{"compound": "Pd₂PtCu", "space_group": "P4/mmm", "system": "lattice fixed to that of Pd₂PtAu", "method": "hybrid DFT (HSE06)", "calculated Eg [eV]": 0.0}
{"compound": "Hg₆Se₄TeS", "space_group": "Cm", "method": "PET-OMAD-S+D3(BJ) (machine-learned potential)", "ΔEf [eV/atom]": -0.1}
{"compound": "ordered SiTe₁.₅S₀.₅", "space_group": "C2", "method": "DFT (PBEsol)", "CBM effective mass [mₑ]": 0.46}
{"compound": "LiCd₂GaTe₄", "space_group": "I4̄2m", "method": "hybrid DFT (HSE06)", "calculated Eg [eV]": 2.1}
{"compound": "Cs₃TaS₄", "space_group": "I4̄3m", "method": "PET-OMat-S (machine-learned potential)", "lowest q = 0 optical phonon frequency ν_opt (minus sign if imaginary) [cm⁻¹]": 27.65}
{"compound": "NbAg₄", "space_group": "I4/m", "system": "(001) in-plane biaxial strain of -1%", "method": "DFT (r2SCAN)", "perpendicular strain ε⊥ along the (001) normal [%]": 1.453}
{"compound": "KNaLiVSe₄", "space_group": "I4̄", "method": "DFT (PBEsol)", "bulk modulus B0 [GPa]": 22}
{"compound": "Mg₆InSn", "space_group": "P6̄m2", "method": "hybrid DFT (HSE06)", "calculated Eg [eV]": 0.0}
{"compound": "NbZrTa₂Si₂", "space_group": "I4mm", "method": "DFT (PBEsol)", "bulk modulus B0 [GPa]": 182}
{"compound": "Sc₄Ga₃N₇", "space_group": "Immm", "method": "hybrid DFT (HSE06)", "calculated minimum vertical band gap [eV]": 2.353}
{"compound": "CuAlS2", "space_group": "P-4m2", "measured": "CuAlS2 (chalcopyrite, I-42d): bulk modulus = 94 GPa", "method": "DFT (r2SCAN)", "bulk modulus B0 [GPa]": 91}
{"compound": "ordered Sn₀.₅Ge₀.₅Se₀.₅Te₀.₅", "space_group": "R3m", "method": "DD-r2SCANH", "calculated minimum vertical band gap [eV]": 0.694}
{"compound": "Nb₂Pt", "space_group": "I4/mcm", "system": "(001) in-plane biaxial strain of -1.6%", "method": "DFT (LDA)", "density of states N(E) averaged over approximately EF ± 0.2 eV [states/eV per atom]": 0.999}
{"compound": "Ir₆Zn₃Al₂Ga", "space_group": "Immm", "method": "DFT (r2SCAN)", "remark": "without LO-TO splitting", "highest Γ-point phonon frequency [cm⁻¹]": 329}
{"compound": "Ta₂Se", "space_group": "P4/nmm", "system": "uniaxial [110] strain of -0.8%", "method": "r2SCAN+D3(BJ)", "lowest q = 0 optical phonon frequency ν_opt (minus sign if imaginary) [cm⁻¹]": 41.90}
{"compound": "NbCu2Pt", "space_group": "P4/mmm", "system": "on the lattice of NbRu2Pt", "method": "hybrid DFT (HSE06)", "density of states N(E) averaged over approximately EF ± 0.2 eV [states/eV per atom]": 0.861, "average Fermi velocity [10⁵ m/s]": 3.804}
{"compound": "TiNbGa₆", "space_group": "P4/mmm", "system": "lattice fixed to that of TiNbAl₆", "method": "DFT (r2SCAN)", "mean NN distance [Å]": 2.704, "mean bond length between the Ga site and its 12 nearest neighbours [Å]": 2.819}
{"compound": "CoAl", "space_group": "Pmmn", "measured": "CoAl (Pm-3m): band gap = 0 eV (metallic, no gap)", "method": "hybrid DFT (HSE06)", "remark": "doubtful: it relaxed to a cell whose proportions differ from the given one's by over 8%", "calculated Eg [eV]": 0.0}
{"compound": "Sr2SeH2", "space_group": "I4/mmm", "method": "DFT (r2SCAN)", "mass density [g/cc]": 4.201, "mean NN distance [Å]": 2.624, "lattice parameter a [Å]": 3.965, "unit cell dimension c [Å]": 12.88, "mean bond length between the Se site and its 20 nearest neighbours [Å]": 3.635}
{"compound": "L12 Fe3Ga", "space_group": "Pm-3m", "system": "+1% biaxial strain in the (001) plane", "method": "hybrid DFT (HSE06)", "calculated Eg [eV]": 0.0}
{"compound": "La₃ZnIn₂", "space_group": "P4/mmm", "method": "DFT (LDA)", "ΔEf [eV/atom]": -0.4}
{"compound": "PbCd3Se3Te", "space_group": "Pmm2", "system": "+3% biaxial strain in the (010) plane", "method": "B3LYP", "calculated Eg [eV]": 2.2}
{"compound": "Ti₃Ag", "space_group": "Pm3̄n", "system": "(001) in-plane biaxial strain of -3%", "measured": "unstrained Ti3Ag (P4/mmm): volume = 17.31 Å³/atom (diffraction)", "method": "EAM (force field)", "atomic volume [Å^3/atom]": 18}
{"compound": "La₃YS₆", "space_group": "P3m1", "method": "MACE-MPA-0 (machine-learned potential)", "Hill-averaged shear modulus GH [GPa]": 16.78, "polycrystalline Young's modulus (Hill) [GPa]": 46.07, "single-crystal elastic constant C11 [GPa]": 94.85, "single-crystal elastic constant C12 [GPa]": 62.65, "single-crystal elastic constant C13 [GPa]": 50.89, "single-crystal elastic constant C33 [GPa]": 58.50}
{"compound": "hexagonal zinc metatitanate", "method": "DFT (PBEsol)", "lowest q = 0 optical phonon frequency ν_opt (minus sign if imaginary) [cm⁻¹]": 135.2, "mean κ_lat (T = 300 K) [W m-1 K-1]": 5.843, "κL perpendicular to c at room temperature [W m-1 K-1]": 6.205, "lattice thermal conductivity in the c direction at room temperature [W m-1 K-1]": 5.120, "average lattice thermal conductivity of the isotopically pure crystal at room temperature [W m-1 K-1]": 5.890}
{"compound": "TlCdRhI₆", "space_group": "P312", "method": "PET-MAD-S 1.6 (machine-learned potential)", "remark": "without LO-TO splitting", "highest Γ-point phonon frequency [cm⁻¹]": 192}
{"compound": "WRu2Zn", "space_group": "P4/mmm", "method": "PET-OMat-S (machine-learned potential)", "ΔEf [eV/atom]": -0.1}
{"compound": "CdGaBiTe₂Se₂", "space_group": "C2", "method": "DFT (PBEsol)", "remark": "doubtful: the cell and its end members may not have kept one structure", "energy relative to the composition-weighted average of CdBi₂Te₂Se₂ and CdGa₂Te₂Se₂ in their C2 forms [meV/atom]": 104.7}
{"compound": "inverse Heusler Mn₂FeGa", "space_group": "F4̄3m", "method": "DFT (PBEsol)", "remark": "doubtful", "lowest q = 0 optical phonon frequency ν_opt (minus sign if imaginary) [cm⁻¹]": 196.8}
{"compound": "D03 Mg₃Y", "method": "DFT (PBEsol)", "bulk modulus B0 [GPa]": 43}
{"compound": "Ca₂AuSi", "space_group": "Fm3̄m", "method": "DFT (r2SCAN)", "mass density [g/cc]": 5.446, "mean NN distance [Å]": 3.115, "lattice parameter a [Å]": 7.194, "mean bond length between the Au site and its 8 nearest neighbours [Å]": 3.115}
{"compound": "Gd₃ScO", "space_group": "Pm3̄m", "system": "P = 1.5 GPa", "method": "SevenNet-0 (machine-learned potential)", "remark": "not the ground state", "lowest q = 0 optical phonon frequency ν_opt (minus sign if imaginary) [cm⁻¹]": -150.0}